Computed values

When SiGe$_{2}$C in P3m1 is calculated with rev-vdW-DF2, the cell volume per atom is 16.5 Å³/atom.
When CuS (P63/mmc) is measured, the volume is 16.96 Å³/atom (295 K, diffraction). When CuS in Cccm is calculated with PBEsol, the cell volume per atom is 17.4 Å³/atom.
As measured, CeO2 (Fm-3m) has a volume of 13.20 Å³/atom (diffraction). When ceria (cerium dioxide) is calculated with LDA, the cell volume per atom is 12.9 Å³/atom.
We ran PBE+D3(BJ) on Zr2Pt3Se10 in P-3m1 and found that its cell volume per atom is 21.7 Å³/atom.
When SiSn in F-43m is calculated with PBE, the cell volume per atom is 27.9 Å³/atom.
Experimentally, unstrained NiSi (Pnma) has a volume of 12.09 Å³/atom (diffraction). We ran PET-MAD-S 1.6 (machine-learned potential) on MnP-type NiSi in Pnma (-1% biaxial strain in the (001) plane) and found that its cell volume per atom is 11.8 Å³/atom.
When Ga2Al2SbAs3 in Fmm2 (at 3 GPa) is calculated with PBEsol, the cell volume per atom is 23.3 Å³/atom.
When B2PN in P-4m2 (-2.4% biaxial strain in the (001) plane) is calculated with GFN1-xTB (tight binding), the cell volume per atom is 8.6 Å³/atom.
In experiments on MgTa2O6 (P42/mnm), the volume is 11.38 Å³/atom (diffraction). We ran PBE on trirutile magnesium tantalate and found that its cell volume per atom is 11.7 Å³/atom.
We ran PET-MAD-S 1.6 (machine-learned potential) on PbGeSi$_{14}$ in P-42m and found that its cell volume per atom is 21.3 Å³/atom.
We ran GFN1-xTB (tight binding) on Sn$_{3}$Ge$_{3}$Si$_{2}$ in Pmm2 (uniaxial strain ∥ [010]: +1%) and found that its cell volume per atom is 26.8 Å³/atom.
In the lab, unstrained SiC (F-43m) shows a volume of 10.35 Å³/atom (diffraction). When 3C-silicon carbide in F-43m (uniaxial strain ∥ [110]: +2.4%) is calculated with non-SCC DFTB (tight binding), the cell volume per atom is 10.7 Å³/atom.
When InGa$_{3}$As$_{3}$Bi in Amm2 (at 2 gigapascals) is calculated with PBEsol, the cell volume per atom is 25.3 Å³/atom.
In the lab, PaIr3 (Pm-3m) shows a volume of 16.57 Å³/atom (diffraction). When PaIr$_{3}$ in Pm-3m is calculated with optB86b-vdW, the cell volume per atom is 16.9 Å³/atom.
Experiment gives unstrained FePt3 (Pm-3m) a volume of 14.42 Å³/atom (diffraction). We ran PBEsol on FePt$_{3}$ in P4/mmm (+0.75% isotropic strain within the (001) plane) and found that its cell volume per atom is 14.4 Å³/atom.
When Li$_{7}$Au$_{2}$N$_{3}$ in R-3m is calculated with PBE, the cell volume per atom is 11.8 Å³/atom.
We ran PBE on MgZn3O4 in Pm and found that its cell volume per atom is 12.3 Å³/atom.
We ran PBE on Ti$_{2}$N$_{2}$O in Cmc2$_{1}$ (uniaxial strain ∥ [100]: +1%) and found that its cell volume per atom is 16.7 Å³/atom.
We ran PET-OMAD-S (machine-learned potential) on Pb$_{2}$ZnN$_{2}$ in I4/mmm and found that its cell volume per atom is 18.0 Å³/atom.
We ran r²SCAN on TiMoSi$_{2}$ in Pmm2 (-0.75% isotropic strain within the (001) plane) and found that its cell volume per atom is 14.4 Å³/atom.
Experiment gives CoFe (Pm-3m) at ambient pressure a volume of 11.66 Å³/atom (diffraction). We ran LDA on B2 CoFe (at 3 gigapascals) and found that its cell volume per atom is 10.4 Å³/atom.
We ran PET-OMat-S (machine-learned potential) on Au$_{3}$Al$_{2}$GaTe$_{6}$ in Cm and found that its cell volume per atom is 31.8 Å³/atom.
When W$_{3}$MoSi$_{8}$ in C2/m (at 2 gigapascals) is calculated with SevenNet-0 (machine-learned potential), the cell volume per atom is 13.6 Å³/atom.
We ran r²SCAN on HgZnSeTe in P3m1 (+3% isotropic strain within the (11-20) plane) and found that its cell volume per atom is 29.9 Å³/atom.